First-principles data

r²SCAN run on SrAg5 (No. 191), (11-20) biaxial strain, ε = +1.5% finished: lowest zone-centre optic mode frequency (negative when imaginary) = 45.61 1/cm
HSE run on LaCo2In2B (P4/mmm) (remark: doubtful) finished: lowest zone-centre optic mode frequency (negative when imaginary) = 71.38 1/cm
PET-OMat-S (machine-learned potential) run on NiCuIn4 (I422) finished: lowest zone-centre optic mode frequency (negative when imaginary) = 71.53 1/cm
rVV10 run on HSF (No. 19) (remark: doubtful: it relaxed to a cell whose proportions differ from the given one's by over 8%) finished: lowest zone-centre optic mode frequency (negative when imaginary) = 60.54 1/cm
HSE run on LaSe2 (No. 12) finished: lowest zone-centre optic mode frequency (negative when imaginary) = 56.25 1/cm
r²SCAN run on Al4NP3 (No. 156) finished: lowest zone-centre optic mode frequency (negative when imaginary) = 86.71 1/cm
GGA-PBEsol run on Sc3Se2S2 (No. 12), (001) biaxial strain, ε = +2% finished: lowest zone-centre optic mode frequency (negative when imaginary) = 100.8 1/cm
r²SCAN run on NbV3Ni8 (No. 71), (001) biaxial strain, ε = +1% finished: lowest zone-centre optic mode frequency (negative when imaginary) = -72.77 1/cm
GGA-PBEsol run on TiV4Mo3 (No. 123) finished: lowest zone-centre optic mode frequency (negative when imaginary) = 136.6 1/cm
GGA-PBEsol run on α-SnS (Pnma), +2% biaxial strain in the (100) plane (remark: doubtful: it relaxed to a cell whose proportions differ from the given one's by over 8%) finished: lowest zone-centre optic mode frequency (negative when imaginary) = 41.27 1/cm, isotropic average of the lattice thermal conductivity tensor at 300 K = 1.810 W m-1 K-1, isotropic average of the lattice thermal conductivity tensor at 300 K in the absence of isotopic disorder = 1.838 W m-1 K-1 [observed: unstrained SnS (Pnma): thermal conductivity 1.918 W/(m K) (polycrystal, 99% dense, 323 K, total conductivity from thermal diffusivity)]
GGA-PBEsol run on TaNbAs4 (No. 8), -1.5% uniaxial deformation along [001] finished: lowest zone-centre optic mode frequency (negative when imaginary) = 127.5 1/cm
GGA-PBEsol run on CuHg2InSe4 (I-4), +1% biaxial strain in the (001) plane finished: lowest zone-centre optic mode frequency (negative when imaginary) = 29.63 1/cm
MACE-MPA-0 (machine-learned potential) run on ZrSn6 (No. 225) finished: lowest zone-centre optic mode frequency (negative when imaginary) = 17.50 1/cm
PET-OMat-S (machine-learned potential) run on In6P3AsSb2 (No. 156), -0.5% uniaxial deformation along [1-100] finished: lowest zone-centre optic mode frequency (negative when imaginary) = 23.69 1/cm
rev-vdW-DF2 run on AlSi2HS (No. 156) finished: lowest zone-centre optic mode frequency (negative when imaginary) = 91.23 1/cm
r²SCAN run on Na4KH5 (R-3m) finished: lowest zone-centre optic mode frequency (negative when imaginary) = 69.17 1/cm, ε_∞ (isotropic average) = 2.845, mean long-wavelength refractive index = 1.687, birefringence Δn (n_e − n_o) = 0.000
GGA-PBEsol run on Mg4Se3Te (No. 8), -1% uniaxial deformation along [010] finished: lowest zone-centre optic mode frequency (negative when imaginary) = 43.16 1/cm, ε_∞ (isotropic average) = 5.006, mean long-wavelength refractive index = 2.237
SevenNet-0 (machine-learned potential) run on NbNi2 (Cmcm), +0.8% biaxial strain in the (001) plane finished: lowest zone-centre optic mode frequency (negative when imaginary) = 102.7 1/cm
MACE-MPA-0 (machine-learned potential) run on TiMo2Cr (P4/mmm) finished: lowest zone-centre optic mode frequency (negative when imaginary) = 129.9 1/cm
r2SCAN+D3(BJ)-ATM run on MgLa2SnO6 (No. 148), +2.4% uniaxial deformation along [0001] finished: lowest zone-centre optic mode frequency (negative when imaginary) = -55.36 1/cm, ε_∞ (isotropic average) = 4.266, mean long-wavelength refractive index = 2.065, birefringence Δn (n_e − n_o) = -0.069
r²SCAN run on Hg2Cd2Se3Te (No. 6), (100) biaxial strain, ε = +1.5% finished: lowest zone-centre optic mode frequency (negative when imaginary) = 18.82 1/cm
GGA-PBEsol run on MgAu3In2 (No. 164) (remark: doubtful: it relaxed to a cell whose proportions differ from the given one's by over 8%) finished: lowest zone-centre optic mode frequency (negative when imaginary) = 29.60 1/cm
DFT-LDA run on KInO2 (No. 194) finished: lowest zone-centre optic mode frequency (negative when imaginary) = 59.96 1/cm
r2SCAN+D3(BJ) run on GaSe (No. 194), cell parameters taken from GaS finished: lowest zone-centre optic mode frequency (negative when imaginary) = 29.25 1/cm